First-principles data

Calculations on Li₄CuAlSe₄ in No. 121 with r²SCANh yield a calculated band gap of 3.08 eV. With r2SCAN meta-GGA, we obtain for Ca2Co2Si in Immm a density of 4.03 g/cm³, an energy above competing phases of 163 meV/atom, a cohesive energy of 3.82 eV/atom and a states at Fermi level of 0.41 per eV per atom. Calculations on GdAu2 in I4/mmm with r2SCAN meta-GGA yield a volume of 21.4 Å³/atom. Calculations on MnScO₃ in No. 2 with r²SCAN+U+rVV10 yield a net magnetic moment of 0.00 μB/atom. Calculations on rock-salt CdTe in Fm-3m with GGA-PBE yield a density of 6.94 g/cm³, an energy above competing phases of 180 meV/atom, a cohesive energy of 1.86 eV/atom and a states at Fermi level of 0.557 per eV per atom. Experimentally, CdTe (F-43m) has a density of 5.85 g/cm³ (polycrystal, hot-pressed) and a cohesive energy of 99 kcal/mol. Calculations on Mg₃Ag₈Ga₅ in No. 65 with r2SCAN meta-GGA yield a density of 7.79 g/cm³, an energy above competing phases of 46 meV/atom, a cohesive energy of 2.69 eV/atom and a states at Fermi level of 0.25 per eV per atom. With r2SCAN meta-GGA, we obtain for ThZrN₂Se in No. 156 a net magnetic moment of 0.00 μB/atom. With r²SCANh, we obtain for CrF₂ in No. 14 a largest atomic moment of 3.12 μB, a magnetisation of 1.20 T and a lead of parallel spins over the best other order of -1 meV per magnetic atom. Measurements on it find an ordered moment of 3.6 μB (for Cr, give or take 0.2, at 1.9 K, by neutron diffraction, on a powder). With r²SCAN+rVV10, we obtain for NaZrSe₂ in No. 166 a volume of 22.2 Å³/atom. With r2SCAN meta-GGA, we obtain for Pb₄CuO₅ in No. 89 a net magnetic moment of 0.00 μB/atom. Calculations on Lu₂GeO₅ in No. 15 (start: r²SCAN) with G0W0 from r²SCAN yield an excess of the least direct gap over the band gap by G0W0 from r2SCAN of 0.00 eV. Calculations on BaPbLaFeO6 in P1 with r²SCAN+U yield a largest atomic moment of 3.95 μB, a magnetisation of 0.00 T and a lead of parallel spins over the best other order of -55 meV per magnetic atom. Calculations on BaAg2SiTe4 in I-42m with r²SCAN+rVV10 yield a formation energy of -0.61 eV/atom. Calculations on (As₄S₅)(As₄S₄Cl₂) in No. 1 with r²SCAN+D4 yield a net magnetic moment of 0.00 μB/atom. Calculations on ZnBe₂O₃ in No. 44 with r²SCANh yield a volume of 8.2 Å³/atom. Calculations on Fe₂Ni₃S₂ in No. 166 with GGA-PBEsol yield a net magnetic moment of 1.05 μB/atom.